DFT results

formula, space group, system, functional, remark, result, expt.
CaMn6Sn6, P6/mmm, -, r²SCAN, -, formation energy -0.2 eV/atom, -
TaMnGa6, P4/mmm, -, r²SCAN, -, net magnetic moment 0.0 μB/atom, -
LiAgZnGeO4, Pc, -, an optimally tuned hybrid (PBE-based), -, tuned share of exact exchange at short range 42.3 %; spread of the Wannier function that it's tuned on 0.76 Å², -
AlIrI2Br4, P-1, Be on the Al site, "derived from HSE06, and from the study of a defect (r2SCAN+rVV10, against HSE06's band edges, with one trapped carrier's self-interaction removed)", -, distance of the dopant's acceptor level from the nearer band edge 1.28 eV, -
Tm6Ni3Zn2, I4/mmm, -, r²SCAN, 4f moments left out, net magnetic moment 0.0 μB/atom, -
Pd6PtAu2Hg9, Cmmm, -, r²SCAN, -, density 15.60 g/cm³; energy above competing phases 72 meV/atom; cohesive energy 2.42 eV/atom; states at Fermi level 0.29 per eV per atom, -
TlBiSn6Te8, Fm-3m, -, r2SCAN+rVV10, -, density 6.88 g/cm³; cohesive energy 3.15 eV/atom, -
Mn5GeB2, I4/mcm, H in an interstitial position, r²SCAN, in a cell of 16 atoms, binding energy of one added H atom 0.14 eV; volume that one added H atom takes up -0.1 Å³, -
TiO2, Pmmn, no spin, r²SCAN, -, formation energy -3.3 eV/atom, TiO2 (phase not stated): formation enthalpy -944.7 kJ/mol (from enthalpy of combustion of the metal)
Y4RhSe3, I4/mmm, -, r²SCAN, -, bulk modulus 67 GPa, -
BaSrC3, C2/m, -, PBEsol-1/2, -, excess of the least direct gap over the band gap in PBEsol-1/2 0.00 eV, -
Sr2Bi2O7, Imma, -, r²SCAN, -, volume 15 Å³/atom, -
VNi12AuZn2, I4/mmm, -, r²SCAN, -, shear modulus 86 GPa; Young's modulus 226 GPa, -
MgMo3B8, C2/m, -, r²SCAN, -, shear modulus 193 GPa; Young's modulus 465 GPa, -
BaBi2Ru8O24, Cm, -, r2SCAN+rVV10, -, net magnetic moment 0.0 μB/atom, -
CsSnTe2, C2/m, -, r2SCAN+rVV10, -, volume 43 Å³/atom, -
CdSnO2(OH)2, C2/m, -, "the RPA on parting layers (on PBEsol's orbitals, with r2SCAN+rVV10's spacing and relaxation)", -, exfoliation energy by the RPA 51.6 meV/Å², -
TmCuO2, P63/mmc, -, HSE06, -, volume 15 Å³/atom, -
Ca3GeSi2O9, P-1, -, "PBEsol ΔSCF, scaled to measurement", -, estimated energy of Ce³⁺'s lowest 4f-5d absorption 3.66 eV, -
InSe, R-3m, -, r2SCAN+rVV10, -, shear modulus 15 GPa; Young's modulus 38 GPa, -
Au2Al3Si, Pn-3m, H in an interstitial position, r²SCAN, sensitive to the k-mesh, binding energy of one added H atom -1.10 eV, -
NaRh5P3, Pnma, -, r²SCAN, -, bulk modulus 187 GPa, -
LaYB2O6 (01-1), P-1, -, r²SCAN, -, surface energy 1.1 J/m2, -
Zr3Al6Ge (021), Cmmm, -, r²SCAN, -, surface energy 1.5 J/m2, -